{"formula": "CdNb2S7Zn", "sg": "C2", "xc": "DFT-LDA", "remark": "doubtful: it includes the strain energy of another functional's geometry", "energy of formation [eV per atom]": -0.71}
{"formula": "Ge9C", "sg": "Cm", "xc": "GFN1-xTB (tight binding)", "density of states within about 0.2 eV of the Fermi level [states/eV per atom]": 0.051}
{"formula": "CrO4Os", "sg": "C2/m", "xc": "PBE+U", "energy of formation [eV per atom]": -1.81}
{"formula": "Al3Fe3O4Te4", "sg": "R3m", "xc": "GGA-PBEsol", "density of states within about 0.4 eV of the Fermi level [states/eV per atom]": 0.514, "spin polarisation near the Fermi level [%]": -38.45, "largest spin moment on one atom [μB]": 3.084}
{"formula": "C4Hf3Ti2W3", "sg": "P3m1", "xc": "GGA-PBEsol", "energy of formation [eV per atom]": -0.24}
{"formula": "AlBN2", "sg": "P-4m2", "xc": "GGA-PBE", "volume [Å³ per atom]": 8.2}
{"formula": "La2O2Te", "sg": "I4/mmm", "measured": "volume 22.26 Å³/atom (diffraction)", "xc": "SevenNet-l3i5+D3(BJ) (machine-learned potential)", "volume [Å³ per atom]": 21.7}
{"formula": "GaSn", "sg": "Pm-3m", "xc": "SevenNet-0 (machine-learned potential)", "volume [Å³ per atom]": 23.9}
{"formula": "MoO6W", "sg": "P4cc", "case": "-1% biaxial strain in the (100) plane", "xc": "r²SCAN", "energy relative to the unstrained cell [meV/atom]": 1.435, "mean in-plane stress, positive in tension [GPa]": -1.750}
{"formula": "BiNbO4", "sg": "P-4m2", "measured": "BiNbO4 (Pnna): highest zone-centre phonon 894 cm⁻¹ (powder, Raman scattering at room temperature)", "xc": "r²SCAN", "remark": "without LO-TO splitting", "top optical phonon [cm⁻¹]": 591}
{"formula": "AlGeMn3", "sg": "Pm-3m", "case": "at 10 GPa", "xc": "GGA-PBE", "lattice constant a [Å]": 4.342, "density [g/cm³]": 5.363, "mean distance to the nearest neighbour [Å]": 2.351, "mean distance from the Ge site to its 6 nearest neighbours [Å]": 2.171}
{"formula": "F18Ti2Tl6V", "sg": "P-3m1", "xc": "PBE+U", "volume [Å³ per atom]": 20.4}
{"formula": "Cd3S4Zn", "sg": "P-43m", "case": "on the lattice of Cd3ZnSe4", "xc": "CHGNet 0.3.0 (machine-learned potential)", "longitudinal speed of sound in a polycrystal [km/s]": 3.725, "transverse speed of sound in a polycrystal [km/s]": 1.861, "elastic Debye temperature [K]": 204.2}
{"formula": "C2GeSi3", "sg": "P3m1", "case": "at 3 GPa", "xc": "rev-vdW-DF2", "lattice constant a [Å]": 3.009, "lattice constant c [Å]": 20.59, "density [g/cm³]": 3.721, "mean distance to the nearest neighbour [Å]": 1.968, "shortest distance from Ge to its first shell of neighbours [Å]": 2.479, "longest distance from Ge to its first shell of neighbours [Å]": 2.520}
{"formula": "SeSnTe", "sg": "P-6m2", "xc": "rev-vdW-DF2", "volume [Å³ per atom]": 28.2}
{"formula": "CdPbSe2", "sg": "R3m", "xc": "GGA-PBE", "calculated band gap [eV]": 1.09}